mBEEF run on cubic GaCo2Fe (No. 225) finished: total magnetic moment per atom = 1.26 μB per atom [lab value: saturation moment per atom = 1.292 μB]
PBEsol+SOC run on tetragonal AlMn (No. 123), magnetic configuration: parallel finished: total magnetic moment per atom = 1.13 μB per atom
DFT-r2SCAN run on tetragonal Mg3Au4Cr (No. 139) (remark: not the ground state) finished: total magnetic moment per atom = 0.52 μB per atom
TM run on monoclinic RuYSr2O6 (No. 12) finished: total magnetic moment per atom = 0.30 μB per atom
DFT-r2SCAN run on D022 Pt3V, uniaxially strained by -3% along [001], zero transverse strain finished: total magnetic moment per atom = 0.25 μB per atom [lab value: unstrained Pt3V (I4/mmm): saturation moment per atom = 0.025 μB (4.2 K, high-field magnetization to 150 kOe)]
DFT-r2SCAN run on orthorhombic Sn2Mn3 (No. 62) finished: total magnetic moment per atom = 2.13 μB per atom
DFT-PBEsol run on TaMnAu6 (C2/m) finished: total magnetic moment per atom = 0.52 μB per atom
DFT (LDA) run on tetragonal Co3MnLa2P4 (No. 115), at the lattice parameters of La2MnIr3P4 finished: total magnetic moment per atom = 0.22 μB per atom
DFT-PBEsol run on monoclinic Ni7Pt3Fe2 (No. 12) finished: total magnetic moment per atom = 0.95 μB per atom
mBEEF run on tetragonal Rh6MnTa (No. 123) finished: total magnetic moment per atom = 0.46 μB per atom
TM run on Hf2FeN (P63/mmc) finished: total magnetic moment per atom = 0.23 μB per atom
DFT (LDA) run on half-Heusler MnPtSn (F-43m) finished: total magnetic moment per atom = 1.15 μB per atom [lab value: net moment = 1.14 μB/atom]
DFT-HSE06 run on tetragonal Ni4Pt (No. 139) finished: total magnetic moment per atom = 0.78 μB per atom
DFT-HSE06 run on triclinic Fe9O10 (No. 2) (remark: not the ground state) finished: total magnetic moment per atom = 2.00 μB per atom
DFT-r2SCAN run on cubic Co2NbSb (No. 225) finished: total magnetic moment per atom = 0.99 μB per atom
r2SCAN+rVV10 run on NbVS2Se2 (P-3m1), spins ferromagnetic finished: total magnetic moment per atom = 0.20 μB per atom
DFT-HSE06 run on triclinic GaMnCuS3 (No. 1), AFM ↑↑↓↓ finished: total magnetic moment per atom = 0.00 μB per atom
DFT-PBEsol run on hexagonal Co3Nb3Ge2Si (No. 189) finished: total magnetic moment per atom = 0.17 μB per atom
LDA+U run on rhombohedral NdHI2 (No. 160), at the lattice parameters of LaHI2 finished: total magnetic moment per atom = 0.75 μB per atom
WC run on L12 Co3Ti (No. 221) finished: total magnetic moment per atom = 0.57 μB per atom
v2-sregTM run on cubic SnCr (No. 198) (remark: not the ground state) finished: total magnetic moment per atom = 0.99 μB per atom
r2SCAN+D3(BJ) run on trigonal Sn3V2S6Se4 (No. 156), [11-20] axis strained uniaxially by +1% finished: total magnetic moment per atom = 0.14 μB per atom
DFT-r2SCAN run on orthorhombic Ni3Fe5 (No. 65) finished: total magnetic moment per atom = 2.01 μB per atom [lab value: Fe0.625Ni0.375 (alloy): saturation moment per atom = 1.914 μB (2 K, mean moment, mainly fcc)]
DFT (LDA) run on CdMnSe2 (Cm), +0.8% biaxial strain in the (001) plane finished: total magnetic moment per atom = 0.00 μB per atom